## FeS (iron sulfide) [P-6m2, #187], at 6 GPa
DFT-PBEsol results
remark: not the ground state
electronic density of states near the Fermi level (within about 0.2 eV): 0.971 states/eV per atom
average vF: 2.698 10⁵ m/s
electron spin polarization in an energy window around EF: -36.48 %
largest single-site spin moment (m_max): 1.871 μ_B
magnetocrystalline anisotropy energy E_MCA (positive favors an easy axis): 0.319 meV atom⁻¹
uniaxial magnetocrystalline anisotropy constant Ku (positive for easy axis): 4.221 MJ/m³
measured: FeS (NiAs type, P63/mmc) at ambient pressure: magnetic anisotropy constant = 0.01 MJ/m³; FeS (P-62c) at ambient pressure: ordered moment = 3.21 μB (for Fe)

## Y5ScIr3Pd3 [Imm2]
r²SCAN+SOC results
formation energy from the elements: -0.93 eV/atom

## Zr2NiSi3 (zirconium nickel silicide) [P6_3/mmc, #194]
DFT-r2SCAN results
volume per atom: 14.6 A^3/atom

## Hf3 O1 Si1 [Cmcm, #63]
DFT-PBEsol results
remark: without LO-TO splitting
highest Γ-point phonon frequency: 476 cm⁻¹

## C6H4S4 [P2_1/c, #14]
r²SCAN+rVV10 results
remark: doubtful
conduction-band effective mass: 1.33 m_e

## Cd6Si2NF [Fm-3m], on the lattice of Ca6Si2NF
DFT-PBEsol results
calculated bandgap: 0.00 eV

## intermetallic Pd3Au3In2 [Pmmm, #47], -1% uniaxial strain along [001]
PBEsol+DMFT results
largest paramagnetic-state d-shell local moment at long times: 0.016 μ_B
largest instantaneous d-shell magnetic moment: 0.667 μ_B
quasi-particle mass in units of the bare band mass: 1.017

## Al1 As2 In3 N2 [P3m1, #156]
DFT-HSE06 results
volume per atom: 19.9 A^3/atom

## TaC [P63mc], on the lattice of TaN
DFT-r2SCAN results
electronic density of states near the Fermi level (within about 0.2 eV): 0.691 states/eV per atom

## CoAgSb6 (cobalt silver antimonide) [R-3, #148]
BEEF-vdW results
volume per atom: 25.8 A^3/atom

## intermetallic Ba2PdAg3Ga4 [P-4m2, #115]
PET-OMat-S (machine-learned potential) results
remark: without LO-TO splitting
highest Γ-point phonon frequency: 176 cm⁻¹

## Al2 As5 Ga5 Sb2 [R3m, #160], +4.5% uniaxial strain along [0001]
SG4 results
strain energy per atom: 16.64 meV atom⁻¹
uniaxial normal stress (compression negative): 4.921 GPa

## Bi2WO6 (bismuth tungsten oxide) [Aea2, #41], -3% biaxial strain in the (001) plane
PET-OMat-S (machine-learned potential) results
volume per atom: 13.8 A^3/atom
measured: unstrained Bi2WO6 (Pca21): volume = 13.53 Å³/atom (296 K, diffraction)

## C24H20ClNO2Se2 [P-1]
HSE06+D3(BJ) results
formation energy from the elements: -0.05 eV/atom

## U2NiZnSn2 [P-6m2]
r²SCAN+SOC results
electronic density of states near the Fermi level (within about 0.2 eV): 1.039 states/eV per atom
largest single-site spin moment (m_max): 2.581 μ_B
maximum absolute local orbital moment: 1.014 μ_B

## intermetallic PdCuSn4 [P4/mmm, #123], +1.5% uniaxial strain along [001]
PET-OMat-S (machine-learned potential) results
strain energy per atom: 0.413 meV atom⁻¹
uniaxial normal stress (compression negative): 0.363 GPa

## ScNbN2 (scandium niobium nitride) [P-6m2, #187]
BLYP results
electronic density of states near the Fermi level (within about 0.4 eV): 0.207 states/eV per atom

## intermetallic MnAg9Au2 [P4/mmm, #123]
PBEsol+DMFT results
largest paramagnetic-state d-shell local moment at long times: 3.941 μ_B
largest instantaneous d-shell magnetic moment: 4.008 μ_B

## Bi4 S1 Se7 [Cm, #8], -1.6% uniaxial strain along [010]
r²SCAN+D3(BJ) results
conduction-band effective mass: 0.24 m_e

## Mg1 Se2 Te2 Zn3 [Cmmm, #65]
MACE-MPA-0 (machine-learned potential) results
frequency of the lowest Γ-point optical mode (negative values denote imaginary frequencies): -81.60 cm⁻¹

## Ag3 P1 S4 [P-43m, #215]
vdW-DF-cx results
volume per atom: 21.7 A^3/atom
measured: Ag3 P1 S4 (Pmn21): volume = 21.32 Å³/atom (diffraction)

## C2I4O2Pt2 [C2/c], +0.8% biaxial strain in the (010) plane
HSE06+D3(BJ) results
calculated bandgap: 2.55 eV

## intermetallic TaVCo2 [P2_1/m, #11], at 12 GPa
DFT-PBEsol results
electronic density of states near the Fermi level (within about 0.2 eV): 0.851 states/eV per atom

## Ga2 P1 Sb1 [Pmc2_1, #26], on the lattice of Ga2AsP
PET-OMAD-S+D3(BJ) (machine-learned potential) results
G_Hill: 31.90 GPa
polycrystalline Young's modulus (Hill): 87.46 GPa
Poisson's ratio (Voigt–Reuss–Hill average): 0.371
longitudinal wave speed cL in a polycrystal: 5.150 km/s
polycrystalline transverse sound velocity: 2.333 km/s
elastic Debye temperature θD: 285.2 K